## Ni2HfSb (P63/mmc), (10-11) surface, no spin
r2SCAN+rVV10 results
workfunction: 4.1 eV

## Rb2Cu2SnTe4 (Ibam, orthorhombic), point defect V_{Cu}[0], at the Cu-rich extreme
r2SCAN+rVV10 results
E_f: 0.3 eV

## Ca2PtN2 (I4/mmm, tetragonal)
r2SCAN results
mean atomic volume: 16 Å3/atom

## Sr3CaTi4O12 (C2, monoclinic)
DD-r2SCANH with spin-orbit coupling results
computed energy gap: 4.0 eV

## Nd2Nb3Si4(001) (Pnma, orthorhombic)
r2SCAN results
specific surface energy: 1.8 J/m²

## AlSiCN (Pmn21)
r2SCAN results
formation energy per atom: -0.9 eV/atom

## AuSn5Se4 (I4/mmm), (001) surface
the study of adsorption in HSE06+D4 (starting from r2SCAN+rVV10's structures) results
CO adsorption energy (HSE06+D4): -0.18 eV

## Zr15TaO32 (I222)
HSE06 results
computed energy gap: 1.4 eV

## CaNbO4 (P-1, triclinic), point defect Sn_{Nb}
r2SCAN, against HSE06's band edges results
donor ionisation energy (EC − ED): 4.51 eV

## Sr2Mg2P3 (C2/m, monoclinic)
HSE06 results
computed Eg^dir: 1.21 eV

## MgNi2F6 (P42/mnm, tetragonal)
r2SCAN results
site magnetic moment (max.): 1.72 μB
magnetization: 0.00 T
E(lowest non-FM order) − E(FM): -12 meV per magnetic atom

## YAl2Si2(10-11) (P-3m1, trigonal)
r2SCAN results
workfunction: 3.5 eV

## YCo2Ge2 (I4/mmm, tetragonal)
r2SCAN results
D_calc: 7.40 g/cm³
signed distance to the hull of all other phases (positive above): -67 meV per atom
atomization energy per atom: 4.82 eV/atom
electronic DOS g(EF): 0.48 per eV per atom

## Nb15VN20 (Cm, monoclinic)
LDA results
D_calc: 7.41 g/cm³
signed distance to the hull of all other phases (positive above): 47 meV per atom
electronic DOS g(EF): 0.23 per eV per atom

## BaAuO2 (C2/m, monoclinic)
r2SCAN results
D_calc: 8.41 g/cm³
signed distance to the hull of all other phases (positive above): 53 meV per atom
atomization energy per atom: 4.39 eV/atom

## CaCu2SnSe4 (I-4, tetragonal)
the study of doping limits (r2SCAN, against HSE06's band edges) results
upper limit of the Fermi level under n-type doping, measured down from the CBM: 0.92 eV
p-type doping limit above the VBM: 0.83 eV
lesser of the p-type doping limit above EV and the n-type doping limit below EC: 0.83 eV

## CoAl4(010) (Cmmm, orthorhombic), spin polarisation off
r2SCAN results
workfunction: 3.8 eV

## AgZnAl2 (R-3m, rhombohedral)
r2SCAN results
shear elastic modulus: 41 GPa
Young's modulus: 106 GPa

## MgPd8H6(001) (P-1, triclinic)
r2SCAN results
workfunction: 5.4 eV

## Cd7P10 (Fdd2, orthorhombic)
HSE06 results
computed energy gap: 1.8 eV

## Co14Al(001) (P42/mnm, tetragonal)
r2SCAN results
specific surface energy: 2.2 J/m²

## Ti2Ta3B6 (Amm2, orthorhombic)
r2SCAN results
shear elastic modulus: 230 GPa
Young's modulus: 540 GPa

## La2Pd2In (P4/mbm, tetragonal)
r2SCAN results
mean atomic volume: 25 Å3/atom

## BaLaCuSe3 (Pnma, orthorhombic)
HSE06 results
computed Eg^dir: 1.94 eV
computed band gap including spin-orbit coupling: 1.84 eV

## yttrium hypocarbide (Y2C) (R-3m, rhombohedral)
vdW-DF3-opt2 results
D_calc: 4.69 g/cm³

## LiTl3O2 (C2/m, monoclinic)
vdW-DF-cx results
D_calc: 9.26 g/cm³
signed distance to the hull of all other phases (positive above): 18 meV per atom

## CuAu-ordered InGaSb2 (P-4m2), (100) surface
r2SCAN results
adsorption energy of the undissociated H2O molecule with the r²SCAN meta-GGA: -0.66 eV

## lead(II) orthovanadate (Pb3V2O8) (R-3m, rhombohedral)
r2SCAN results
formation energy per atom: -2.1 eV/atom
measured: Pb3V2O8 (P21/c): formation enthalpy = -567.7 kcal/mol (powder, 298.15 K, from the elements, solution calorimetry)

## Ta5N6 (P63/mcm, hexagonal)
r2SCAN results
remark: the magnetic order is undecided
site magnetic moment (max.): 0.10 μB
magnetization: 0.06 T
absolute spin polarisation at the Fermi level: 38 %
E(lowest non-FM order) − E(FM): 1 meV per magnetic atom

## W3Al2GeSi3 (C2, monoclinic)
r2SCAN results
mean atomic volume: 14 Å3/atom

## zircon-type holmium(III) arsenate
r2SCAN results
bulk elastic modulus: 148 GPa

## Y5Ga3 (P63/mcm)
r2SCAN results
mean atomic volume: 27 Å3/atom
measured: Y5Ga3 (P4/ncc): volume = 25.85 Å³/atom (diffraction)